formula & space group & case & method & remark & ionization energy [eV] & measured \\
\hline
β-Si3N4 & No. 176 & (0001) slab, film thickness 7.3 Å & DFT (LDA) & - & 6.05 & - \\
Ag2HgSiTe4 & No. 121 & (100) slab, film thickness 6.3 Å & DFT-r2SCAN & - & 5.36 & - \\
monoclinic HfO2 & P21/c & (010) surface, 7.8 Å film & RPBE & - & 3.55 & - \\
ordered In0.25Ga0.5Al0.25Sb & No. 160 & (11-20) slab, film thickness 11.0 Å & r²SCAN+rVV10 & - & 4.84 & - \\
ordered Mg0.5Zn0.5Se & No. 186 & (10-10) slab, film thickness 7.1 Å & DFT-HSE06 & - & 6.49 & - \\
KBiS2 & No. 166 & (11-20) slab, film thickness 8.3 Å & HSE06@PBE & - & 4.86 & - \\
Cs2ZrI6 & No. 225 & (111) slab, film thickness 13.3 Å & DFT-r2SCAN & - & 5.90 & - \\
ordered Mg0.5Hg0.25Zn0.25Se & No. 8 & (010) slab, film thickness 6.3 Å & DFT-PBEsol & - & 5.88 & - \\
Ga2S3 & No. 148 & (11-20) slab, film thickness 9.3 Å & DFT-r2SCAN & doubtful: the cells may differ in a second way, such as a distortion that only some of them made, so their differences needn't come from the stated change & 6.57 & - \\
wurtzite AlAs & P63mc & (10-10) surface, 6.9 Å film & revPBE & - & 5.23 & AlAs (F-43m): ionisation energy = 6 eV \\
As2STe2 & No. 8 & (010) slab, film thickness 5.9 Å & DFT-PBEsol & - & 4.44 & - \\
ordered Sc0.6Ga0.4N & No. 12 & (001) slab, film thickness 19.7 Å & DFT-PBEsol & - & 5.28 & - \\
HfSnO4 & No. 11 & (010) slab, film thickness 7.0 Å & DFT-r2SCAN & - & 7.52 & - \\
θ-Al2O3 & No. 12 & (100) slab, film thickness 11.6 Å & DFT-HSE06 & - & 8.22 & - \\
InGaTe5 & No. 82 & (100) slab, film thickness 7.9 Å & DFT (LDA) & - & 5.48 & - \\
YIn2N3 & No. 71 & (010) slab, film thickness 9.6 Å & PBE0@PBE & - & 4.99 & - \\
HfSSe & P3m1 & sheet, 5 layers & DFT (LDA) & doubtful & 5.78 & - \\
rocksalt PbTe & - & (001) slab, film thickness 16.1 Å & DFT-PBE & - & 4.49 & PbTe (Fm-3m): ionisation energy = 5 eV (photoemission threshold) \\
Mo4S6TeSe & - & sheet & DFT-r2SCAN & doubtful & 5.97 & - \\
In2GaSbAs2 & No. 156 & (11-20) slab, film thickness 8.8 Å & DFT-PBE & - & 4.79 & - \\
Al2PAs & P3m1 & (11-20) surface, 7.9 Å film & PBE+D3 & - & 5.56 & - \\
ZnTe & - & (110) slab, film thickness 8.5 Å & DFT-PBE & - & 5.06 & ionisation energy = 5.76 eV ((110) face) \\
KCdSb & No. 129 & (100) slab, film thickness 7.2 Å & RPBE & - & 3.09 & - \\
SrH4O3 & No. 26 & freestanding sheet, 2L & HSE06@PBE & - & 7.68 & - \\
ordered W0.25Mo0.75O3 & No. 8 & freestanding sheet, layer number N = 1 & DFT (LDA) & doubtful & 8.71 & - \\
PtTeSe & - & freestanding sheet & DFT-PBE & doubtful & 4.82 & - \\
KI & - & (001)-oriented slab, roughly 10 Å in thickness, outermost K sites occupied by Rb & PBE+D3 & - & 5.47 & - \\
Cd5S4Se & R3m & (11-20) surface, 6.2 Å film & DFT-r2SCAN & - & 6.05 & - \\
Ga2BAs3 & No. 156 & (11-20) slab, film thickness 3.9 Å & DFT-PBEsol & - & 5.41 & - \\
ordered AlP0.75Sb0.25 & No. 160 & (11-20) slab, film thickness 8.0 Å & DFT-PBEsol & - & 5.21 & - \\
ordered GeSe0.5Te0.5 & No. 11 & freestanding sheet, layer number N = 1 & HSE06@PBE & - & 4.37 & - \\
ordered Hf0.5Zr0.5S2 & No. 10 & freestanding sheet, 2L & optB88-vdW & - & 6.80 & - \\